With r²SCAN+U, we obtain for O5Ti2Zn2 (C2/m) a calculated min. direct gap of 1.50 eV.
With r²SCAN+U, we obtain for V4O9(OH) (Aem2) a calculated min. direct gap of 0.86 eV.
With HSE06 hybrid DFT, we obtain for AlF2KLi2O10Si4 (C2) a calculated min. direct gap of 7.66 eV.
Calculations on GeO6Sr2Ti (I41/amd) with HSE06 hybrid DFT yield a calculated min. direct gap of 3.93 eV and a calculated E_gap with SO coupling of 3.91 eV.
Calculations on Mg2OF2 (R-3m) with HSE06 hybrid DFT yield a calculated min. direct gap of 7.06 eV.
With r²SCAN+rVV10, we obtain for Fe2S7Zr (Pm) a calculated min. direct gap of 0.62 eV.
Calculations on Cu3Te4Cl4 (Cmce) with HSE06 hybrid DFT yield a calculated min. direct gap of 1.11 eV and a calculated E_gap with SO coupling of 1.10 eV.
Calculations on AlO4P (I4/m) with HSE06 hybrid DFT yield a calculated min. direct gap of 7.24 eV.
With HSE06 hybrid DFT, we obtain for CuPd2Rb2S4 (Fmmm) a calculated min. direct gap of 1.55 eV.
Calculations on rock-salt CdS with HSE06 hybrid DFT yield a calculated min. direct gap of 2.77 eV. Measurements on CdS (wurtzite, P63mc) find a band gap of 2.5 eV (bulk).
Calculations on NaTmGe (Pnma) with HSE06 hybrid DFT (remark: 4f levels left out) yield a calculated min. direct gap of 1.35 eV and a calculated E_gap with SO coupling of 1.18 eV.
With HSE06 hybrid DFT, we obtain for Cs2H6Si (Fm-3m) a calculated min. direct gap of 3.80 eV.
Calculations on CuO6Sc3 (Imma) with r2SCAN meta-GGA yield a calculated min. direct gap of 1.19 eV.
With r²SCAN+U, we obtain for CrO6OsSr2 (P4/nnc) a calculated min. direct gap of 1.10 eV.
With HSE06 hybrid DFT, we obtain for Ba5O13Re2Ti2 (Cmcm) a calculated min. direct gap of 1.20 eV.
Calculations on Co2O4Zn (Fd-3m) (spin-paired calculation) with HSE06 hybrid DFT yield a calculated min. direct gap of 4.06 eV and a density of 6.29 g/cm³. Experimentally, Co2O4Zn (Fd-3m) has a band gap of 1.3 eV (film, x-ray photoemission and absorption with optical spectroscopy).
Calculations on Cl6Cs2CuIn (I4/mmm) with HSEsol yield a calculated min. direct gap of 2.14 eV and a density of 4.02 g/cm³.
With HSE06 hybrid DFT, we obtain for AuSTeY (P3m1) a calculated min. direct gap of 1.88 eV and a calculated E_gap with SO coupling of 1.52 eV.
With HSE06 hybrid DFT, we obtain for Ruddlesden–Popper O7Sr3Ti2 (I4/mmm) a calculated min. direct gap of 3.73 eV.
With HSE06 hybrid DFT, we obtain for MgO6Pt3 (Cmmm) a calculated min. direct gap of 1.38 eV.
With HSE06 hybrid DFT, we obtain for AgS2Sb (C2/c) a calculated min. direct gap of 1.14 eV. In the lab, AgS2Sb (miargyrite, monoclinic, Cc) shows a band gap of 1.72 eV (powder, diffuse reflectance spectroscopy).
Calculations on MgO8Ru2 (P1) with HSE06 hybrid DFT yield a calculated min. direct gap of 0.62 eV.
With HSE06 hybrid DFT, we obtain for CaO2P2Si2 (Fdd2) a calculated min. direct gap of 3.03 eV.
Calculations on As2Se7Si (P-1) with r²SCAN+rVV10 yield a calculated min. direct gap of 1.60 eV.